Calculated properties

PET-MAD-S 1.6 (machine-learned potential) run on trigonal GaAlBP3 [P3m1] finished: shear modulus (Hill average) = 65.46 GPa, Young's modulus (Hill average) = 160.6 GPa, elastic constant C11 = 179.6 GPa, elastic constant C12 = 51.80 GPa, elastic constant C13 = 45.23 GPa, elastic constant C33 = 242.5 GPa
DFT-PBEsol run on monoclinic InVSe4 [P2_1/c], ε_[010] = +1%, uniaxial finished: longest distance from Se to its first shell of neighbours = 2.920 Å, mean transverse strain = -0.241 %
PET-OMat-S+D3(BJ) (machine-learned potential) run on wurtzite ZnO [P63mc], -0.75% uniaxial strain along [11-20] (remark: without LO-TO splitting) finished: highest zone-center phonon = 532 cm-1 [experiment: ZnO (P63mc): highest zone-centre phonon 552 cm⁻¹ (the silent B1 mode, at 10 K, by inelastic neutron scattering, on a single crystal)]
r2SCAN+rVV10 run on orthorhombic HfTiW2Si4 [Pmm2] finished: calculated band gap = 0.0 eV
RPBE run on hexagonal CoCu [P-6m2], ε_[11-20] = -1%, uniaxial finished: magnetic moment = 0.8 μB/atom
PBE+D3(BJ) run on cubic Hg4Te3Se [P-43m], ε_[110] = +0.8%, uniaxial finished: calculated band gap = 0.0 eV
PET-OMAD-S (machine-learned potential) run on WMoS4, sheet finished: mean in-plane Young's modulus of the sheet = 122.5 N/m
EAM (force field) run on body-centered cubic Mg finished: shear modulus (Hill average) = 19.22 GPa, Young's modulus (Hill average) = 51.85 GPa, energy relative to the P63/mmc structure = 7.13 meV/atom, Poisson's ratio (Hill average) = 0.349 [experiment: Mg (P63/mmc): Poisson's ratio 0.29 (polycrystal, 295 K); Mg (hcp, P63/mmc): shear modulus 16.6 GPa, Young's modulus 44.8 GPa]
PET-OMat-S (machine-learned potential) run on rhombohedral RuMn3S8 [R-3] finished: formation energy = -0.5 eV/atom
DFT-PBE run on monoclinic IrPdNi2Si4 [Pm], -2% (010) biaxial strain finished: density of states within about 0.2 eV of the Fermi level = 0.291 states/eV per atom
PET-OMat-S (machine-learned potential) run on AlMoCo4 [F-43m] finished: volume = 12 Å³/atom
DFT-PBEsol run on tetragonal AgPbAs [P4_2/mmc] (remark: without LO-TO splitting) finished: highest zone-center phonon = 283 cm-1
PBE+D3(BJ) run on trigonal BiSbTe2 [P3m1], ε_[1-100] = +1.2%, uniaxial finished: mean transverse strain = -0.386 %
LAK run on Ag9CuIn2Sn4 [Cm] finished: density of states within about 0.4 eV of the Fermi level = 0.300 states/eV per atom
DFT (LDA) run on AlSe, sheet, +1.5% uniaxial strain along a shortest lattice vector, other dimensions held finished: hole mass (harmonic mean over directions) = 0.721 m_e, energy relative to the unstrained cell = 1.441 meV/atom, uniaxial stress, positive in tension = 0.643 N/m
DFT-PBE run on Ta2O5 [Cmmm] finished: calculated band gap = 2.2 eV [experiment: Ta2O5 (phase not stated): band gap 4.0 eV]
PBE+D3(BJ) run on SbTaBi2F2 [P-6m2] finished: density of states within about 0.2 eV of the Fermi level = 0.370 states/eV per atom
revTPSS run on zincblende SiGe finished: calculated band gap = 0.5 eV [experiment: Si0.5Ge0.5 (alloy, amorphous): optical gap 1.45 eV (film, hydrogenated a-Si,Ge:H, about 50 at.% Ge, glow discharge, Tauc plot)]
DFT-PBE run on triclinic Mg2Zn2S2SeTe [P1], -3% (001) biaxial strain, out-of-plane dimension fixed finished: mean distance to the nearest neighbour = 2.406 Å, shortest distance from Zn to its first shell of neighbours = 2.317 Å, longest distance from Zn to its first shell of neighbours = 2.595 Å
MACE-MPA-0 (machine-learned potential) run on rhombohedral Sr2Hg4TlIn [R-3m], ε_[0001] = -3.6%, uniaxial finished: volume = 28 Å³/atom
revPBE run on In2Te3, sheet finished: density of states within about 0.2 eV of the Fermi level = 0.360 states/eV per atom
DFT-PBE run on VTi2NiSi4 [Pm] finished: density = 4.734 g/cm³, mean distance to the nearest neighbour = 2.405 Å, lattice constant a = 4.851 Å, lattice constant b = 3.763 Å, lattice constant c = 6.191 Å, β of the conventional cell = 99.58 °
DFT-PBE run on LiGaSSe, sheet, lattice parameters set to InGaSSe values finished: calculated band gap = 0.2 eV
CHGNet 0.3.0+D3(BJ) (machine-learned potential) run on trigonal MgZnSSe [P3m1] finished: bulk modulus = 56 GPa